Calculated properties

strontiofluorite (SrF2); HSE03; calculated E_g (direct) 8.932 eV
In6As3SbP2 (space group P31m), uniaxial strain ∥ [0001]: -1%; DFT (PBEsol); average volume per atom 28.0 Å³/atom
B2 RuGa; r2SCAN meta-GGA (remark: without LO-TO splitting); ω_max(Γ) 219 1/cm
Hf2Zr2C3N (space group R-3m), (0001) plane strained biaxially by -3.6%; DFT (PBEsol); ε_⊥ (normal to the (0001) plane) 2.044 %
Zn4S3Se (space group Pm), -0.75% uniaxial strain along [001]; DFT-LDA; average volume per atom 19.3 Å³/atom
BeZnO2 (space group P3m1), -0.5% uniaxial strain along [1-100]; PBE0@PBE; calculated bandgap 4.69 eV
silver sodium beryllium fluoride (AgNaBeF4) (space group P63); HSE06@PBE; calculated E_g (direct) 4.607 eV
Al4P3As (space group Amm2); DFT (PBE); lowest zone-center optical phonon frequency (negative if imaginary) 87.06 1/cm
In4AsN3 (space group P-43m), ε = +1.5% along [001], all other strain components zero; GFN1-xTB (tight binding); strain-induced change in total energy 1.247 meV atom⁻¹; σ_uniaxial (tensile > 0) 1.357 GPa
silver zirconium sulfide (AgZrS2) (space group R3m); r2SCAN meta-GGA (remark: doubtful: it includes the strain energy of another functional's geometry); E_form -1.15 eV per atom
gallium sulfide (GaS) (space group R-3m); HSE06@PBE; calculated bandgap 2.32 eV [experiment: GaS (3-layer polytype, R-3m): band gap = 2.55 eV (film, room-temperature photoluminescence)]
Hf-Nb-Fe-Sn compound Hf4Nb5Fe4Sn (space group I4/mcm); DFT (PBE); E_form -0.10 eV per atom
calcium iron sulfide (CaFe2S4) (space group I41/amd), external pressure of 6 GPa; revPBE; maximum local spin moment 1.216 μ_B
InScSbI (space group P-6m2); rev-vdW-DF2; D(E) averaged from about 0.2 eV below to about 0.2 eV above E_F 0.886 states/eV per atom
L12 Fe3Al, FM state; AM05; magnetic moment 1.71 μB per atom [experiment: Fe3Al (Fm-3m): saturation moment per atom = 1.3 μB]
Cd2SeTe (space group P-4m2); DFT (PBE); E_form -0.53 eV per atom
wurtzite CdS (space group P63mc); HSE06 hybrid DFT; calculated bandgap 2.23 eV [experiment: band gap = 2.42 eV (bulk)]
Ni-Cu-Sn compound Ni3Cu3Sn2 (space group Amm2), +3.6% biaxial strain in (001), no Poisson relaxation; DFT (PBEsol); average nearest-neighbor distance 2.575 Å; shortest center-to-vertex distance in the Cu coordination polyhedron 2.507 Å; maximum first-shell Cu–neighbour separation r_max 3.039 Å
titanium vanadium oxide (TiV3O8) (space group Imm2); DFT (PBE) (remark: doubtful: the cells may differ in a second way, such as a distortion that only some of them made, so their differences needn't come from the stated change); E_form -2.53 eV per atom
scandium zinc tin oxide (Sc2ZnSnO6) (space group P-6m2), external pressure of 4 GPa; DFT (PBEsol); average volume per atom 11.7 Å³/atom
lead oxide (PbO), 2D form, uniaxial strain of +3% in the sheet plane, transverse to the shortest primitive vector, no Poisson relaxation; HSE06@PBE; calculated bandgap 3.41 eV
molybdenum arsenide (Mo5As4) (space group I4/m); CHGNet 0.3.0 (machine-learned potential); average volume per atom 17.6 Å³/atom
Sn4Se3S (space group Pm-3m), +3.6% biaxial strain in (111), no Poisson relaxation; HSE06 hybrid DFT; calculated bandgap 0.00 eV [experiment: unstrained Sn4Se3S (alloy, Pnma): band gap = 0.94 eV (300 K)]
ZB InP, (001) plane strained biaxially by +2%; HSE06@PBE; calculated E_g (direct) 0.830 eV [experiment: unstrained InP (F-43m): band gap = 1.35 eV (300 K)]
SnSi3Ge4 (space group P-43m), (001) plane strained biaxially by -2%; GFN1-xTB (tight binding); lowest zone-center optical phonon frequency (negative if imaginary) 45.07 1/cm
CdHgZnS3 (space group P3m1), -1% biaxial strain in the (0001) plane; PET-MAD-S 1.6 (machine-learned potential); lowest zone-center optical phonon frequency (negative if imaginary) 26.18 1/cm
LiHP2O6 (space group R32); DFT (PBEsol); average volume per atom 6.8 Å³/atom
beta-quartz SiO2, uniaxial strain ∥ [1-100]: +1.5%; r2SCAN meta-GGA; lattice parameter a 5.117 Å; cell parameter along the c axis 5.501 Å; ρ 2.420 g/cm3; average nearest-neighbor distance 1.610 Å; shortest center-to-vertex distance in the O coordination polyhedron 1.608 Å; maximum first-shell O–neighbour separation r_max 1.612 Å [experiment: unstrained SiO2 (high-quartz, P6422): a = 5.02, c = 5.48 Å (high-temperature form); unstrained SiO2 (β-quartz, P6222): density = 2.53 g/cm³ (high-temperature form)]
vanadium carbide (VC) (space group P-6m2); DFT (PBEsol); magnetic moment 0.29 μB per atom
BiAlSb2Te6 (space group R3m), (0001) plane strained biaxially by +2.4%; optB88-vdW; average volume per atom 34.0 Å³/atom
tin germanide (Sn3Ge5) (space group Cm); RPBE; D(E) averaged from about 0.2 eV below to about 0.2 eV above E_F 0.130 states/eV per atom
CsSe2O6 (space group R-3m), in the CsTe2O6 lattice; r2SCAN+D4; calculated bandgap 0.25 eV